Simulation summary

| Formula | Symmetry | Theory | Mean atomic volume [Å^3/atom] | experiment |
|---|---|---|---|---|
| B2 YIr | Pm-3m | r2SCAN+rVV10 | 19.7 | volume 19.65 Å³/atom (diffraction) |